{"compound": "Fe₃Zn", "space_group": "No. 225", "method": "G0W0 from PBEsol", "electron lifetime at 2 eV (G0W0 on PBEsol) [fs]": 2.7, "electron inelastic mean free path at 2 eV (G0W0 on top of PBEsol) [nm]": 1.0, "electron inelastic mean free path at 5 eV (G0W0 on top of PBEsol) [nm]": 1.3, "G0W0/PBEsol hot-hole lifetime at 2 eV [fs]": 2.7, "hot-hole inelastic scattering length at 2 eV by G0W0 starting from PBEsol [nm]": 0.5, "IMFP of majority-spin electrons relative to minority-spin electrons at 2 eV (single-shot GW, PBEsol orbitals)": 23.4}
{"compound": "Ti₂Pt₁₅Sn₃", "space_group": "No. 166", "method": "r2SCAN, harmonic", "r2SCAN frequency of the lowest optical mode at Γ (negative values denote imaginary frequencies) [1/cm]": 30, "max. phonon frequency at q = 0 (r2SCAN, without NAC) [1/cm]": 226, "lowest r2SCAN phonon frequency at zone-boundary points q = G/2 (negative if imaginary) [1/cm]": 25, "frequency of the leading phonon instability in r²SCAN (negative, 0 if no mode is unstable) [1/cm]": 0, "highest lattice vibrational frequency from the r2SCAN meta-GGA [1/cm]": 226, "⟨ω_ph⟩ (r2SCAN) [1/cm]": 119}
{"compound": "c-boron phosphide", "method": "DD-r2SCANH", "smallest vertical gap relative to the band gap E_g, both from DD-r2SCANH [eV]": 2.28}
{"compound": "Ba₂NiUO₆", "space_group": "No. 225", "method": "r2SCAN+U", "density ρ [g/cm3]": 7.61, "signed distance to the hull of all other phases (positive above) [meV/atom]": -11}
{"compound": "LaCoO3", "space_group": "R-3c", "method": "DFT-HSE06", "calculated smallest valence-to-conduction band separation at the same k-point [eV]": 2.68, "density ρ [g/cm3]": 7.50, "signed distance to the hull of all other phases (positive above) [meV/atom]": 23, "measured": "band gap 0.3 eV (at an unstated temperature, by optical conductivity), density 7280 kg/m³, or 7.28 g/cm³ (298 K, from lattice constants)"}
{"compound": "Li₃Pt₂", "space_group": "No. 166", "method": "rev-vdW-DF2", "density ρ [g/cm3]": 10.33, "signed distance to the hull of all other phases (positive above) [meV/atom]": 86, "density of states at the Fermi level [per eV per atom]": 0.34}
{"compound": "Cs₄Cd₃Te₇", "space_group": "No. 8", "method": "r2SCAN+rVV10", "formation energy per atom [eV/atom]": -0.84}
{"compound": "Li₂MgSnGeTe₄", "space_group": "No. 160", "method": "HSEsol", "total magnetic moment per atom [Bohr magnetons per atom]": 0.00}
{"compound": "TaV4C5", "space_group": "I4/m", "system": "(001) surface", "method": "DFT-r2SCAN", "WF [eV]": 4.07}
{"compound": "HgCdIn₄Se₈", "space_group": "No. 216", "method": "r2SCAN+rVV10", "total magnetic moment per atom [Bohr magnetons per atom]": 0.00}
{"compound": "K₂₀NaGe₅O₄", "space_group": "No. 216", "method": "DFT-r2SCAN", "minimum plasma frequency over polarization directions [eV]": 1.64, "second-largest principal plasma energy ħω_p as a fraction of the largest": 1, "flat-surface absorptance averaged over the solar spectrum [%]": 59, "T_vis (daylight, 10 nm thick film) [%]": 78, "plasmonic figure of merit −ε′/ε″ at 633 nm": 0.41, "power reflection coefficient at 633 nm [%]": 34}
{"compound": "HfTa₂Sb", "space_group": "No. 131", "system": "(102) facet", "method": "r2SCAN+rVV10", "surface energy per unit area [J/m^2]": 2.02}
{"compound": "Ni₄Be₈Si", "space_group": "No. 87", "method": "DFT-r2SCAN", "density ρ [g/cm3]": 4.89, "signed distance to the hull of all other phases (positive above) [meV/atom]": 11, "atomisation energy per atom [eV/atom]": 4.47, "density of states at the Fermi level [per eV per atom]": 0.21}
{"compound": "CsGa₆Sb₇", "space_group": "No. 4", "method": "r2SCAN+rVV10", "volume [Å^3/atom]": 31.1}
{"compound": "Ni₂B (dinickel boride)", "space_group": "No. 70", "method": "DFT-r2SCAN", "total magnetic moment per atom [Bohr magnetons per atom]": 0.00}
{"compound": "TlRuI₃", "space_group": "No. 62", "system": "(100) facet", "method": "r2SCAN+rVV10", "surface energy per unit area [J/m^2]": 0.37}